First-principles data

When Li2Se (Fm-3m) is measured, a = 6.01 Å (cF12). When antifluorite Li2Se is calculated with SCAN, the unit-cell parameter a is 5.964 Å.
Measurements on Ca2CuO3 (Immm) find a Debye temperature of 521 K (single crystal, calorimetric, heat capacity). When Ca2CuO3 [Immm, No. 71] is calculated with revPBE+D3, the longitudinal sound speed is 6.92 km s⁻¹, the transverse sound speed cT is 3.96 km s⁻¹ and the Debye temperature is 555 K.
In the lab, NbO2 (I41/a) shows a formation enthalpy of -795 kJ/mol (298 K). When alpha-NbO2 [I4_1/a, No. 88] is calculated with PBE0, the E_form is -2.67 eV per atom.
When cattierite (CoS2) is calculated with rev-vdW-DF2, the orientation-averaged shear modulus G is 79.2 GPa, the effective isotropic Young modulus Y is 194 GPa, the ν_iso is 0.223, the elastic stiffness c11 is 229 GPa, the elastic stiffness c12 is 60.5 GPa and the elastic stiffness c13 is 60.5 GPa.
When orthorhombic LaInO3 [Pnma, No. 62] (at the r²SCAN equilibrium geometry) is calculated with HSE06, the calculated VBM–CBM gap is 4.31 eV.
We ran r²SCAN0 on NaB15 [Imma, No. 74] and found that its E_form is -0.07 eV per atom.
We ran PBEsol on Eu3S4 [I-43d] and found that its spin moment per Eu atom is 6.41 μB.
In the lab, GeP (C2/m) shows a formation enthalpy of -21 kJ/mol (298.15 K). When monoclinic GeP is calculated with PET-OMATPES (a learned potential that was trained on r²SCAN), at its own relaxed structure and not DFT's, the E_form is -0.01 eV per atom.
When tetragonal BiOBr is calculated with PBEsol, harmonic, on the crystal relaxed again in that, the highest zone-center phonon frequency with LO-TO splitting is 508 cm^-1.
Experimentally, GaN (P63mc) has a C33 of 398 GPa (single crystal, 300 K), a C44 of 101 GPa (wurtzite) and a C66 of 123 GPa (give or take 10). When hexagonal GaN is calculated with LAK, the elastic stiffness c33 is 391 GPa, the elastic stiffness c44 is 97.5 GPa and the elastic stiffness c66 is 122 GPa.
In experiments on BaTi5O11 (P21/c), the static permittivity is 42 (ceramic, microwave frequency, sintered at 1120 C). When BaTi5O11 [P21/c] is calculated with HSE06+D3, the low-frequency dielectric constant is 40.0.
We ran PBE0 on Th3P4-type La3Te4 and found that its calculated VBM–CBM gap is 0.00 eV.